{"compound": "ordered Sn0.125Si0.875", "space_group": "P3m1", "system": "biaxial ε∥ = -1%, (0001) plane", "method": "PET-MAD-S 1.6 (machine-learned potential)", "volume [Å³ per atom]": 21.5}
{"compound": "Ga2AlP2As", "space_group": "P3m1", "method": "DFT (PBE)", "volume [Å³ per atom]": 22.0}
{"compound": "karrooite (magnesium dititanate)", "space_group": "Cmcm", "method": "GFN1-xTB (tight binding)", "volume [Å³ per atom]": 9.9, "experimental value": "volume = 11.37 Å³/atom (diffraction)"}
{"compound": "InGaSSe", "space_group": "Pm", "system": "+0.75% uniaxial strain along [100]", "method": "SevenNet-l3i5+D3(BJ) (machine-learned potential)", "volume [Å³ per atom]": 25.8}
{"compound": "SnGeSeTe", "space_group": "Pm", "system": "+1.8% shear strain between [100] and [010]", "method": "GLLB-SC", "electron effective mass [electron masses]": 0.26}
{"compound": "PbSrHfSnO6", "space_group": "Pmmm", "system": "in the BaSrHfSnO6 lattice", "method": "r2SCAN meta-GGA", "remark": "doubtful", "hole mass (harmonic mean over directions) [m_e]": 1.568}
{"compound": "ordered CdS0.75Se0.25", "space_group": "P3m1", "method": "DFT (PBE)", "formation energy [eV per atom]": -0.63}
{"compound": "Sn2GeSi3N8", "space_group": "Pm", "method": "DFT (PBE)", "volume [Å³ per atom]": 12.9}
{"compound": "Sc4Ti3O12", "space_group": "R-3", "method": "DFT (PBE)", "hole mass (harmonic mean over directions) [m_e]": 1.010, "shear modulus (Hill average) [GPa]": 98.14, "Young's modulus (Hill average) [GPa]": 249.6, "elastic constant C11 [GPa]": 358.6, "elastic constant C12 [GPa]": 162.9}
{"compound": "WC-type niobium nitride", "system": "biaxial ε∥ = -1.5%, (0001) plane", "method": "DFT (PBEsol)", "lattice constant a [Å]": 2.890, "lattice constant c [Å]": 2.872, "density [g/cm³]": 8.546, "mean distance to the nearest neighbour [Å]": 2.201, "shortest distance from Nb to its first shell of neighbours [Å]": 2.201, "longest distance from Nb to its first shell of neighbours [Å]": 2.201, "experimental value": "unstrained NbN (P-6m2): a = 2.94, c = 2.79 Å (diffraction); unstrained NbN (phase not stated): density = 8470 kg/m³"}
{"compound": "Mo3InTe3", "space_group": "P63/m", "method": "r2SCAN meta-GGA", "formation energy [eV per atom]": -0.29}
{"compound": "Ba3TiCr2O9", "space_group": "P6_3/mmc", "method": "PBE+U", "magnetic moment [μB per atom]": 0.00}
{"compound": "Al4HfC4", "space_group": "P-3m1", "method": "r2SCAN meta-GGA", "density of states within about 0.4 eV of the Fermi level [states/eV per atom]": 0.096}
{"compound": "NaLaZr2O6", "space_group": "P4/mmm", "method": "PBE+U", "volume [Å³ per atom]": 14.2}
{"compound": "Pt5CoSi2Ge", "space_group": "Pm", "system": "biaxial ε∥ = -1%, (001) plane", "method": "DFT (PBEsol)", "density of states within about 0.2 eV of the Fermi level [states/eV per atom]": 0.546, "spin polarisation near the Fermi level [%]": -27.78, "largest spin moment on one atom [μB]": 0.367, "energy relative to the unstrained cell [meV/atom]": 2.244, "mean in-plane stress, positive in tension [GPa]": -2.528}
{"compound": "ordered NbS0.5Se1.5", "space_group": "P-6m2", "method": "PBE+D3(BJ)", "formation energy [eV per atom]": -0.93}